First-principles data

Crystal & Symmetry & Case & measured & Functional & Remark & Theoretical band gap [eV] \\
\hline
zinc-blende ZnS & F-43m & - & band gap = 3.7 eV (295 K, optical transmission) & GW (G0W0@PBE) & - & 3.39 \\
InAlP2 & F-43m & - & Al0.5In0.5P (alloy, F-43m): smallest direct gap = 2.69 eV (film, 5 K) & PBE0 & - & 2.69 \\
antifluorite Mg$_2$Si & - & - & band gap = 0.78 eV (antifluorite) & GW (G0W0@PBE) & - & 0.61 \\
Al$_3$PAs$_2$ & I-4m2, tetragonal & - & - & DFT (LDA) & - & 1.31 \\
chromium molybdenum nitride Cr$_7$MoN$_8$ & Cm, monoclinic & +1.5% (001) biaxial strain & - & DFT (LDA) & doubtful & 0.00 \\
cubic SnO$_2$ & Pa-3, cubic & +2% (111) biaxial strain & unstrained SnO2 (phase not stated): band gap = 3.6 eV (macroscopic bulk) & DFT-PBE & - & 0.31 \\
NbS$_2$Cl$_2$ & C2/m, monoclinic & ε_[100] = -2.4%, uniaxial & unstrained NbS2Cl2 (C2/m): band gap = 1.89 eV (single crystal, 298 K, indirect, optical absorption) & HSE06@PBE & - & 2.31 \\
Ga$_5$AlP$_5$As & Cm, monoclinic & +1% (001) biaxial strain & - & HSE06@PBE & - & 1.12 \\
CaCl2 & R-3m & - & CaCl2 (Pnnm): band gap = 10.5 eV (single crystal, XPS and quantum yield) & LDA+U & - & 4.90 \\
hafnium tin sulfide HfSnS$_4$ & Imma, orthorhombic & - & - & DFT-PBE & - & 0.38 \\
cubic BaTiO$_3$ & - & - & band gap = 3.41 eV (thermal gap from high-temperature equilibrium conductivity (above 600 C), conductivity minimum vs PO2) & DFT-HSE06 & - & 3.14 \\
GeSe & - & isolated sheet, uniaxial Δa/a$_0$ = +1.5%, with a the shortest lattice vector & - & DFT-PBE & - & 1.11 \\
D0a MoNi$_3$ & - & - & - & DFT-PBEsol & - & 0.00 \\
ScInBN$_3$ & P3m1, trigonal & - & - & DFT-PBE & - & 1.19 \\
α-AgF$_2$ & - & ε$_{biax}$ = +3% in the (001) plane, all other strains zero & unstrained AgF2 (alpha-AgF2, Pbca): band gap = 2.2 eV (ceramic, spectroscopic ellipsometry) & optB88-vdW & - & 0.00 \\
GeSi$_2$N$_4$ & P2$_1$/m, monoclinic & +3% (001) biaxial strain & - & HSE06@PBE & - & 4.76 \\
TiNb2TaC4 & P2/m & +2.4% biaxial strain in the (100) plane, other dimensions held & - & DFT (LDA) & - & 0.00 \\
rock-salt ZnO & Fm-3m & +4.5% biaxial strain in the (001) plane, other dimensions held & unstrained ZnO (phase not stated): band gap = 3.35 eV (bulk, listed as optical band gap) & GW (G0W0@PBE) & - & 1.25 \\
Si$_2$GeO$_6$ & C222, orthorhombic & +0.75% (001) biaxial strain & - & HSE06@PBE & - & 6.55 \\
TiWO5 & I4mm & - & - & DFT-PBE & - & 0.73 \\
Co-Pd-Fe compound CoPd$_2$Fe & P4/mmm, tetragonal & - & - & DFT-PBE & - & 0.00 \\
ordered Cd$_{0.5}$Zn$_{0.5}$Te & R3m, rhombohedral & shear strain of +1.2% between the [1-100] and [0001] directions & - & HSE06@PBE & - & 1.52 \\
ordered Sn$_{0.75}$Ge$_{0.25}$Se & Pm, monoclinic & +1% (001) biaxial strain & - & HSE06@PBE & - & 1.07 \\
Ba$_2$OBr$_2$ & Cmmm, orthorhombic & - & - & HSE06@PBE & - & 4.48 \\
ScGaBN$_3$ & P-3m1, trigonal & at the lattice parameters of ScAlBN$_3$ & - & DFT-PBE & - & 0.80 \\
cadmium zinc selenide CdZn$_2$Se$_3$ & Cc, monoclinic & - & - & HSE06@PBE & - & 1.75 \\
ordered Zr$_{0.5}$Hf$_{0.5}$Si & Pmmm, orthorhombic & at the lattice parameters of ZrTiSi$_2$ & - & PW91 & - & 0.00 \\
HfSiO$_4$ & R-3m, rhombohedral & - & HfSiO4 (amorphous): band gap = 6.0 eV & GW (G0W0@PBE) & - & 7.04 \\
Na$_2$Zn$_2$CSe & P4mm, tetragonal & ε_[001] = +2.4%, uniaxial & - & HSE06@PBE & - & 1.16 \\
Li$_4$NCl & R-3m, rhombohedral & ε$_{biax}$ = -3% in the (0001) plane, all other strains zero & - & GLLB-SC & - & 3.97 \\
AuSbO$_2$ & P3m1, trigonal & - & - & PBE0 & - & 2.99 \\
2H-CuGaO$_2$ & - & - & CuGaO2 (phase not stated): optical gap = 3.6 eV (direct absorption edge, at F and L points) & RPBE & - & 1.07 \\